{"formula": "TaMo3S5Se3", "sg": "P3m1", "case": "+3% biaxial strain parallel to (0001)", "xc": "rev-vdW-DF2", "remark": "doubtful", "largest spin moment on one atom [μB]": 0.196}
{"formula": "TiTaW6", "sg": "Pmmm", "case": "+1.6% biaxial strain in the (001) plane", "xc": "PBEsol", "volume [Å³ per atom]": 16.1}
{"formula": "MnFe3Sb8O16", "sg": "C222", "xc": "PBE+U", "energy of formation [eV per atom]": -1.75}
{"formula": "GaAl2N3", "sg": "P3m1", "case": "+0.5% biaxial strain in the (0001) plane", "xc": "HSE06@PBE", "calculated band gap [eV]": 4.05, "expt.": "GaAl2N3 (alloy, P63mc): band gap = 4.87 eV (film, optical transmittance and reflectance)"}
{"formula": "Cs2RbInF6", "sg": "Fm-3m", "xc": "PBEsol", "density [g/cm³]": 4.611, "mean distance to the nearest neighbour [Å]": 2.386, "lattice constant a [Å]": 9.419, "mean distance from the Rb site to its 6 nearest neighbours [Å]": 2.632}
{"formula": "In3GaSe4", "sg": "P3m1", "case": "(0001)-plane biaxial strain: +2%, cell clamped out of plane", "xc": "PBE+D3(BJ)", "remark": "doubtful: the gap is so narrow that the bands may be crossed or inverted", "calculated smallest direct gap [eV]": 0.103}
{"formula": "Zr3Al3C5", "sg": "P6_3/mmc", "case": "-1% biaxial strain parallel to (0001)", "xc": "PET-MAD-S 1.6 (machine-learned potential)", "energy relative to the unstrained cell [meV/atom]": 3.557, "mean in-plane stress, positive in tension [GPa]": -4.709}
{"formula": "PbSi2N4", "sg": "Cc", "case": "lattice parameters set to GeSi2N4 values", "xc": "GFN1-xTB (tight binding)", "calculated smallest direct gap [eV]": 3.177}
{"formula": "GeO2 (germanium dioxide)", "sg": "Fm-3m", "case": "at 6 gigapascals", "xc": "PBE", "volume [Å³ per atom]": 9.4, "expt.": "GeO2 (P42/mnm) at ambient pressure: volume = 9.22 Å³/atom (diffraction)"}
{"formula": "GeSSe", "sg": "P3m1", "xc": "LDA", "volume [Å³ per atom]": 20.2}
{"formula": "Li4PdCdIn2", "sg": "R3m", "xc": "PET-OMAD-S (machine-learned potential)", "volume [Å³ per atom]": 17.0}
{"formula": "CoGe2NiSi4", "sg": "Pm", "xc": "MS2", "density of states within about 0.2 eV of the Fermi level [states/eV per atom]": 0.365}
{"formula": "CoNi2", "sg": "Fm-3m", "xc": "PBEsol", "mean Fermi velocity [10⁵ m/s]": 1.446, "spin polarisation near the Fermi level [%]": -77.88, "largest spin moment on one atom [μB]": 1.805}
{"formula": "BiRuO3", "sg": "R3c", "xc": "PET-OMat-S (machine-learned potential)", "shear modulus (Hill average) [GPa]": 53.99, "Young's modulus (Hill average) [GPa]": 144.0, "elastic constant C11 [GPa]": 267.1, "elastic constant C12 [GPa]": 173.2, "elastic constant C13 [GPa]": 103.0, "elastic constant C33 [GPa]": 138.0}
{"formula": "CdSnS2", "sg": "P4/nmm", "case": "at 2 GPa", "xc": "rVV10", "density of states within about 0.2 eV of the Fermi level [states/eV per atom]": 0.164}
{"formula": "CsKSnCl6", "sg": "F-43m", "case": "-0.8% uniaxial strain along [001]", "xc": "HSE06@PBE", "calculated smallest direct gap [eV]": 3.834}
{"formula": "BiSbS3", "case": "sheet, +6% biaxial strain in its plane", "xc": "PBE", "mean electron mass [electron masses]": 0.16}
{"formula": "2H-copper aluminum oxide", "xc": "rev-vdW-DF2", "volume [Å³ per atom]": 10.2, "expt.": "volume = 9.99 Å³/atom (diffraction)"}
{"formula": "TaVN2", "sg": "Imm2", "xc": "PBEsol", "energy of formation [eV per atom]": -1.36}
{"formula": "stishovite (silica)", "sg": "P4_2/mnm", "xc": "PBE0@PBE", "calculated band gap [eV]": 7.90, "expt.": "optical gap = 8.75 eV (single crystal, 290 K, optical absorption threshold)"}
{"formula": "W3MoS4Se4", "sg": "P3m1", "case": "-2% biaxial strain parallel to (0001)", "xc": "GFN1-xTB (tight binding)", "volume [Å³ per atom]": 17.4}
{"formula": "HfSi3O8", "sg": "C2/m", "xc": "revTPSS", "calculated smallest direct gap [eV]": 3.578}
{"formula": "KAuRe2O8", "sg": "I-4", "xc": "SevenNet-l3i5 (machine-learned potential)", "lowest optical phonon at the zone centre (negative if imaginary) [cm⁻¹]": -49.80}
{"formula": "SnSrTi2O6", "sg": "Amm2", "xc": "mBJ", "mean electron mass [electron masses]": 1.00}
{"formula": "HfVSi4", "sg": "Amm2", "case": "at 5 gigapascals", "xc": "PBE", "lattice constant a [Å]": 3.581, "lattice constant b [Å]": 3.534, "lattice constant c [Å]": 13.54, "density [g/cm³]": 6.627, "mean distance to the nearest neighbour [Å]": 2.500, "shortest distance from V to its first shell of neighbours [Å]": 2.554}
{"formula": "rhombohedral bismuth ferrite", "case": "+1% biaxial strain parallel to (0001)", "xc": "PBE", "lattice constant a [Å]": 5.675, "lattice constant c [Å]": 13.92, "density [g/cm³]": 8.029, "mean distance to the nearest neighbour [Å]": 2.029, "shortest distance from Fe to its first shell of neighbours [Å]": 1.961, "longest distance from Fe to its first shell of neighbours [Å]": 2.182, "expt.": "unstrained BiFeO3 (R3c): density = 8.38 g/cm³ (bulk); unstrained BiFeO3 (rhombohedrally distorted perovskite, R3c): a = 3.965 Å (300 K)"}
{"formula": "Bi2SeTe2", "case": "two-dimensional crystal", "xc": "PBEsol", "electron affinity [eV]": 4.60}
{"formula": "19H-silicon carbide", "xc": "GFN1-xTB (tight binding)", "volume [Å³ per atom]": 11.3, "expt.": "volume = 10.34 Å³/atom (diffraction)"}
{"formula": "TaSe2 (tantalum diselenide)", "case": "two-dimensional crystal, -2% equibiaxial in-plane strain", "xc": "PBEsol", "mean distance to the nearest neighbour [Å]": 2.572, "height between the outermost atoms [Å]": 3.388, "shortest distance from Se to its first shell of neighbours [Å]": 2.572, "longest distance from Se to its first shell of neighbours [Å]": 2.572}
{"formula": "La3TiAl2O9", "sg": "P4/mmm", "case": "+1% strain applied along the [110] axis", "xc": "PBE", "net moment [μB per atom]": 0.05}
{"formula": "GeSi5N8", "sg": "Pm", "case": "applied [001]–[010] shear of +3.38%", "xc": "PBEsol", "calculated band gap [eV]": 3.89}
{"formula": "FeSbSe4", "case": "two-dimensional crystal", "xc": "PBEsol", "remark": "not the ground state", "density of states within about 0.2 eV of the Fermi level [states/eV per atom]": 0.737, "spin polarisation near the Fermi level [%]": -38.29, "largest spin moment on one atom [μB]": 1.732}